Computed values

- L10 NiPt (P4/mmm): r2SCAN lattice constant a 2.706 Å, lattice constant c 3.582 Å, density 16.06 g/cm³, mean distance to the nearest neighbour 2.621 Å, shortest distance from Ni to its first shell of neighbours 2.621 Å, longest distance from Ni to its first shell of neighbours 2.706 Å
- Cu2CdSnSe4 (Pmm2): r2SCAN formation energy -0.42 eV/atom
- Sn$_4$CuAuPd$_4$ (No. 6): PBEsol density of states within about 0.2 eV of the Fermi level 0.359 states/eV per atom, shear modulus (Hill average) 21.51 GPa, Young's modulus (Hill average) 61.00 GPa, Poisson's ratio (Hill average) 0.418, longitudinal speed of sound in a polycrystal 3.841 km/s, transverse speed of sound in a polycrystal 1.440 km/s
- delafossite InAgO$_2$, (11$\bar{2}$0) in-plane biaxial strain of -3%: HSE06 mean electron effective mass 0.36 m_e
- MnS$_2$ (No. 227): MS-PBEl formation energy -0.61 eV/atom; vs measured: MnS2 (Pa-3): formation enthalpy = -223.9 kJ/mol (298 K)
- In$_4$RhLa$_2$Si$_2$ (No. 139): MACE-MPA-0 (machine-learned potential) lowest optical phonon at the zone centre (negative if imaginary) 57.94 cm⁻¹
- GaB$_3$N$_2$P$_2$, isolated sheet, +2% in-plane uniaxial strain perpendicular to the shortest lattice vector, other dimensions fixed: HSE06 computed smallest direct gap 3.116 eV, energy relative to the unstrained cell 5.165 meV/atom, uniaxial stress, positive in tension 4.037 N/m
- InCrO$_4$ (No. 164): mBEEF computed band gap 2.42 eV
- Hf$_4$C$_2$AsS (No. 187), [0001] axis strained uniaxially by +1%: SCAN+rVV10 density of states within about 0.2 eV of the Fermi level 0.312 states/eV per atom
- RuO$_2$ (No. 136), (001) in-plane biaxial strain of -2%: r2SCAN volume 10.2 Å³/atom; vs measured: unstrained RuO2 (P42/mnm): volume = 10.46 Å³/atom (diffraction)
- KAlTe2 (Cccm): AM05 hole mass (harmonic mean over directions) 1.061 m_e
- Sc4AuCu2Zn (R-3m): PBEsol formation energy -0.44 eV/atom
- ordered Ge$_{0.75}$Si$_{0.25}$C (No. 187), [11$\bar{2}$0] axis strained uniaxially by +2%: HSE06 computed band gap 2.21 eV
- H$_8$As$_2$ClF (No. 216): r2SCAN volume 11.6 Å³/atom
- In$_5$Sb$_3$S$_3$ (No. 25): PET-OMAD-S (machine-learned potential) lowest optical phonon at the zone centre (negative if imaginary) -36.81 cm⁻¹
- PdCoIr$_2$Si$_2$ (No. 156), (0001) in-plane biaxial strain of -2%: r2SCAN strain normal to the (0001) plane 3.007 %